DFT results

Q: What does GGA-PBEsol give for AgGaSeSO8 [C2/m] (C2/m order with 100% unlike pairs)?
A: The strong optical absorption onset E_onset at 10 μm⁻¹ is 4.008 eV, the reflectance at 589 nm is 12.22 %, the RI at 589 nm is 2.068, the optical extinction coefficient at a wavelength of 589 nm is 0.103, the RI at 193 nm is 1.983 and the optical extinction coefficient at a wavelength of 193 nm is 0.546.

Q: What does GGA-PBEsol give for ZrS [P6_3mc, #186]?
A: The theoretical density is 4.896 g/cm^3, the mean distance to the closest neighbouring atom is 2.470 Å, the lattice parameter a is 3.470 Å, the lattice parameter c is 8.018 Å and the minimum Zr–neighbor distance d_min is 2.470 Å.

Q: What does HSE06+D3 give for ZrTiSe2S2 [P2/m, #10] ((100)-plane biaxial strain: -0.75%)?
A: The cell volume per atom is 23 Å³ per atom.

As measured, Cd0.6Mg0.4Te (alloy, F-43m) has a band gap of 2.35 eV (film, 5 K).
Task: estimate the GGA-PBEsol result for Cd3Mg2Te5 [R3m, #160] ((0001)-plane biaxial strain: +1.6%).
Answer: calculated E_g 1.0 eV

Q: What does rev-vdW-DF2 give for WTi2S2Se4 [P3m1, #156]?
A: The formation enthalpy is -0.9 eV atom⁻¹.

Q: What does HSE06+D3(BJ) give for TiPtSe2Te2 [P3m1, #156] (+3% uniaxial deformation along [1-100])?
A: The electronic density of states near the Fermi level (within about 0.2 eV) is 0.149 states/eV per atom.

Task: estimate the HSE result for beta-CsSnBr3.
Answer: cell volume per atom 40 Å³ per atom

Q: What does PET-OMAD-S (machine-learned potential) give for GaSb [Pa-3, #205] ((111)-plane biaxial strain: -1.6%)?
A: The strain energy is 3.719 meV atom⁻¹ and the average in-plane stress (tensile positive) is -1.423 GPa.

Task: estimate the DD-RSH-CAM result for SiH8 [I-4m2, #119] (pressure: 0.5 GPa).
Answer: calculated E_g 11.1 eV

Q: What does GGA-PBEsol give for PdZrF6 [R-3, #148] (pressure: 4.5 GPa)?
A: The electronic density of states near the Fermi level (within about 0.2 eV) is 1.051 states/eV per atom.

Q: What does rVV10 give for C10H12As2O4 [P-1]?
A: The K_0 is 13 GPa.

Task: estimate the GLLB-SC result for MgCdZnSe3 [P63mc] (at 3 GPa).
Answer: m_e* 0.15 m_0

Q: What does rev-vdW-DF2 give for NbPt2S4Te2 [C2/m, #12] (with the lattice vectors of VPt2S4Te2)?
A: The electronic density of states near the Fermi level (within about 0.2 eV) is 0.569 states/eV per atom.

When unstrained Sn (I41/amd) is measured, the volume is 27.05 Å³/atom (diffraction).
Q: What does r2SCAN+D3(BJ) give for Sn [Cmcm, #63] ((001)-plane biaxial strain: -1.5%)?
A: The cell volume per atom is 37 Å³ per atom.

Task: estimate the WC result for PbTi2SnO6 [Fm-3m] (at 8 GPa).
Answer: calculated smallest direct gap 1.167 eV

Task: estimate the GFN1-xTB (tight binding) result for spinel MgTi2O4 ((111)-plane biaxial strain: -1.2%).
Answer: electronic density of states near the Fermi level (within about 0.4 eV) 1.073 states/eV per atom, strain energy 1.701 meV atom⁻¹ and average in-plane stress (tensile positive) -2.768 GPa

Q: What does revPBE0 give for C4H24Cl2N8NiO8Se4 [P-1, #2] (with the lattice vectors of C4H24Cl2N8NiO8S4)?
A: The calculated E_g is 4.9 eV.

Task: estimate the B3PW91 result for CuScSeTe [R3m, #160].
Answer: calculated E_g 1.1 eV

Q: What does r²SCAN give for MgCdB4 [Cm, #8]?
A: The electronic density of states near the Fermi level (within about 0.4 eV) is 0.203 states/eV per atom and the E − E(Pmmm ordering) is -2.833 meV atom⁻¹.

When unstrained PtMn (P4/mmm) is measured, the ordered moment is 4.3 μB (for Mn, neutron diffraction).
Task: estimate the HSE result for CuAu-I-type PtMn ((100)-plane biaxial strain: +1%).
Answer: highest spin magnetic moment among all atomic sites 4.285 μ_B

Task: estimate the DD-RSH-CAM result for GaAlSe3 [Cmc2_1, #36] (-1% uniaxial deformation along [001]).
Answer: calculated E_g 2.1 eV

Q: What does vdW-DF3-opt2 give for Cs2YScTe4 [P-3m1, #164]?
A: The hole eff. mass (directional harmonic avg.) is 0.398 m_0.

Task: estimate the SOGGA result for HfZr3Ti3Ga [P3m1, #156].
Answer: electronic density of states near the Fermi level (within about 0.4 eV) 1.050 states/eV per atom

Task: estimate the rVV10 result for hexachlorobenzene (C6Cl6) (+1% (100) biaxial strain, out-of-plane dimension fixed).
Answer: strain energy 0.316 meV atom⁻¹ and average in-plane stress (tensile positive) 0.291 GPa

Measurements on unstrained ZnTe (zincblende, F-43m) find a hole mass of 0.6 m_e.
Q: What does AM05 give for hexagonal ZnTe [P6_3mc, #186] (-1% uniaxial deformation along [11-20])?
A: The hole eff. mass (directional harmonic avg.) is 0.238 m_0, the strain energy is 0.594 meV atom⁻¹ and the σ_uniaxial (tensile > 0) is -0.675 GPa.

Task: estimate the GFN1-xTB (tight binding) result for PbTi3O7 [P2_1/m, #11] (-2% uniaxial deformation along [100]).
Answer: cell volume per atom 11 Å³ per atom

Q: What does GGA-PBEsol give for Ti3Ir2NiZn2Si [Amm2]?
A: The formation enthalpy is -0.7 eV atom⁻¹.

Q: What does r²SCAN give for GeSi5 [P-3m1, #164] (remark: without LO-TO splitting)?
A: The highest-frequency Γ mode without LO–TO splitting is 513 cm^-1.

Q: What does HSE06+D3(BJ) give for C2As2F12N2Te4 [P2_1/c, #14] (pressure: 4 GPa)?
A: The calculated E_g is 1.9 eV.

Measurements on unstrained ZnSiP2 (I-42d) find a band gap of 2.2 eV (approximate value).
Task: estimate the r²SCAN result for ZnSiP2 [Pna21] (-1.5% uniaxial strain along [100]).
Answer: calculated E_g 1.5 eV

Task: estimate the MS-PBEl result for TaIr2Al5 [I4/mmm, #139].
Answer: electronic density of states near the Fermi level (within about 0.2 eV) 0.150 states/eV per atom

Task: estimate the HSEsol result for SrSc2FeO6 [R-3, #148].
Answer: highest spin magnetic moment among all atomic sites 2.040 μ_B